DFT results

We ran GFN1-xTB (tight binding) on NbWS₂Se₂ [P-6m2] and found that its cell volume per atom is 17.4 Å³/atom.
We ran PBE+U on LaMnF₆ [P4₂/mcm] and found that its E_f is -3.60 eV/atom.
When Ba₂Hf₂O₅S [Pmmm] is calculated with DFT (PBEsol), the calculated lowest direct band-gap energy E_dir is 2.251 eV.
We ran r2SCAN meta-GGA on CuP₂ [P2₁/c] (remark: doubtful) and found that its static dielectric constant is 14.9.
We ran r2SCAN meta-GGA on Zr₃NbC₄ [R-3m] ((0001) plane strained biaxially by -2%) and found that its a-axis length is 3.221 Å, its unit-cell parameter c is 32.62 Å, its D_calc is 7.050 g/cm³, its mean NN distance is 2.288 Å, its shortest C–X distance (X in the first shell) is 2.251 Å and its distance from C to its farthest first-shell neighbor is 2.335 Å.
When K4PBr [R-3m] is calculated with DFT (PBEsol), the arithmetic mean of the Voigt and Reuss shear moduli is 6.13 GPa, the Young's modulus (Voigt–Reuss–Hill average) is 15.45 GPa, the elastic stiffness coefficient c11 is 23.06 GPa, the elastic stiffness coefficient c12 is 8.49 GPa, the elastic stiffness coefficient c13 is 6.36 GPa and the elastic stiffness coefficient c33 is 13.12 GPa.
When ZrSnAs2I2 [P2/m] is calculated with PBE+D3(BJ), the shortest Zr–X distance (X in the first shell) is 2.731 Å and the distance from Zr to its farthest first-shell neighbor is 2.897 Å.
When Sc2AlN3 [I4/mmm] is calculated with DFT (PBE), the bulk elastic modulus is 202 GPa.
We ran DFT (PBEsol) on NbRe₃ [Cmmm] and found that its cell volume per atom is 15.2 Å³/atom.
We ran GFN1-xTB (tight binding) on Ge₃Si₇ [Imm2] ((001) plane strained biaxially by -0.8%) (remark: doubtful: the gap is so narrow that the bands may be inverted) and found that its hole effective mass (harmonic mean over directions) is 0.222 m_e.
When GaInP₂ [C2/m] is calculated with DFT (PBEsol) (remark: doubtful: it includes the strain energy of another functional's geometry), the E_f is -0.02 eV/atom.
We ran optB88-vdW on CaGa₂ [P6₃/mmc] and found that its cell volume per atom is 21.7 Å³/atom.
We ran r2SCAN meta-GGA on SrCaSn2O6 [Pmma] (Pmma order with 33% unlike pairs) and found that its calculated energy band gap is 2.76 eV.
We ran DFT (PBEsol) on MgZnSi₂O₆ [Cm] ((100) plane strained biaxially by +1.5%) and found that its cell volume per atom is 10.3 Å³/atom.
We ran MACE-MPA-0 (machine-learned potential) on La2CoCuSb4 [P-4m2] (-0.75% biaxial strain in the (001) plane) and found that its E_strain is 1.015 meV/atom and its direction-averaged in-plane stress σip (positive for tension) is -0.873 GPa.
We ran r2SCAN meta-GGA on AgO [P4₂/mmc] ((001) plane strained biaxially by +0.75%) and found that its cell volume per atom is 14.6 Å³/atom. In experiments on unstrained AgO (C2/c), the volume is 13.33 Å³/atom (diffraction).